crystal & space group & case & measured & method & remark & result \\
\hline
CoFe & Cmmm & - & - & DFT-PBEsol & - & a 2.783 Å; b-axis length 3.984 Å; c 3.944 Å \\
BaSr & Pm-3m & Eu substituting for Ba, 1 in 16 & - & DFT-PBE & - & a 4.884 Å; ⟨d⟩ from the doped site to its 8 NNs 4.146 Å; ΔV/V (per-atom volumes) -1.183 % \\
Sr2TiMnO6 & Fm-3m & - & - & DFT (LDA) & not the ground state & a 7.591 Å \\
gallium fluoride (GaF3) & R-3c & - & a = 5.012, c = 12.99 Å (293 K, diffraction) & DFT-PBE & - & a 5.096 Å; c 13.38 Å \\
SrAuAs & Cmcm & Si substitutional on As, +3% biaxial strain in the (10-10) plane (indexed on the ordered cell), 1 in 8 & - & DFT-PBE & - & a 4.660 Å; b-axis length 7.632 Å; c 8.864 Å; ⟨d⟩ from the doped site to its 3 NNs 2.466 Å; ΔV/V (per-atom volumes) -0.957 % \\
monoclinic lithium zirconate & - & Zn substitutional on Li (site 2 of 2), site fraction 1/12 & - & DFT-PBE & - & a 5.383 Å; b-axis length 9.154 Å; c 5.406 Å; ⟨d⟩ from the doped site to its 6 NNs 2.194 Å; ΔV/V (per-atom volumes) -0.043 % \\
ordered In0.5Ga0.5P0.5As0.5 & Cm & - & - & DFT-PBEsol & - & a 21.10 Å; b-axis length 4.060 Å; c 6.726 Å; crystal density 5.022 g/cc; avg. NN distance rNN 2.448 Å; β (conventional cell) 90.00 ° \\
Sc3InN4 & I4/mmm & Zr substituting for Sc (site 2 of 2), 1 in 12 & - & DFT-PBEsol & - & a 4.524 Å; c 9.068 Å; ⟨d⟩ from the doped site to its 6 NNs 2.224 Å; ΔV/V (per-atom volumes) 0.334 % \\
FeCoNi & P3m1 & - & - & DFT-PBEsol & - & a 2.459 Å; c 6.103 Å; crystal density 9.014 g/cc; avg. NN distance rNN 2.459 Å; mean separation ⟨d⟩ between nickel and its 12 closest neighbors 2.465 Å \\
delta-gallium selenide & P63mc & - & a = 3.755, c = 31.99 Å (δ, single crystal, X-ray diffraction) & PBE+D3(BJ) & - & a 3.780 Å; c 31.88 Å \\
2H-zinc selenide & - & I substitutional on Se, site fraction 1/18 & - & DFT-PBEsol & - & a 4.022 Å; c 6.574 Å; ⟨d⟩ from the doped site to its 4 NNs 2.782 Å; ΔV/V (per-atom volumes) 3.105 % \\
21R-silicon carbide & R3m & B substitutional on C (site 1 of 7), x_B = 14.3% & - & DFT-PBE & - & a 3.103 Å; c 54.39 Å; ⟨d⟩ from the doped site to its 4 NNs 2.016 Å; ΔV/V (per-atom volumes) 2.875 % \\